DFT results

## La2CI2 (R-3m)
r2SCAN+D4 results
volume: 32 Å³ per atom

## chalcopyrite-type LiPN2
HSE06 results
calculated least direct gap: 6.01 eV

## YPt2Cd (Fm-3m)
r2SCAN results
volume: 19 Å³ per atom

## YVO4 (I41/a), temperature: 300
Boltzmann equation in PET-MAD, on a structure that the potential relaxed and DFT didn't results
share of the lattice thermal conductivity that is tunnelling between modes at 300 K by the Boltzmann equation in a learned potential: 5 %
share of the heat-carrying phonons' scattering that is by four-phonon collisions at 300 K by the Boltzmann equation in a learned potential: 3 %
free path beyond which half of the heat is carried at 300 K by the Boltzmann equation in a learned potential: 23.0 nm
lattice thermal conductivity along a at 300 K by the Boltzmann equation in a learned potential: 8.57 W/(m K)
lattice thermal conductivity along b at 300 K by the Boltzmann equation in a learned potential: 8.57 W/(m K)
lattice thermal conductivity along c at 300 K by the Boltzmann equation in a learned potential: 6.10 W/(m K)
observed: YVO4 (I41/amd): thermal conductivity 8.9 W/(m K) (in the basal plane, 295 K, quasi-one-dimensional flash method), thermal conductivity 9.5 W/(m K) (single crystal, along c, undoped, approximate literature average)

## K3ZnGa8 (I-4m2)
PBEsol results
magnetic moment: 0.0 μB per atom

## SrTc2P2 (I4/mmm)
r2SCAN results
magnetic moment: 0.2 μB per atom

## CoPtO2 delafossite
PBEsol results
phonon-limited resistivity at 300 K along the best direction: 2.70 μΩ cm
ratio of the highest to the lowest resistivity by direction: 922.89
phonon-limited resistivity at 77 K by Ziman's formula: 0.68 μΩ cm
rise of the phonon-limited resistivity with temperature at 300 K: 0.36 % per K
Drude lifetime of the electrons at 300 K: 56.7 fs
plasma energy in PBEsol: 4.62 eV

## Ti2VB4C (R-3m)
r2SCAN results
volume: 9 Å³ per atom

## SnF3 (R-3)
r2SCAN+rVV10 results
volume: 16 Å³ per atom

## GaSiAsS (P-6m2)
r2SCAN+rVV10 results
calculated band gap: 1.2 eV

## Ti3Ir2Ga3 (P-62m)
r2SCAN results
formation energy: -0.7 eV per atom

## WSI (F-43m)
r2SCAN results
electronic permittivity: 8.17
lowest optical vibration at Γ: 87 cm⁻¹
highest vibration at Γ, with the longitudinal shift: 435 cm⁻¹
polar coupling factor 1/ε∞ − 1/ε0: 0.0037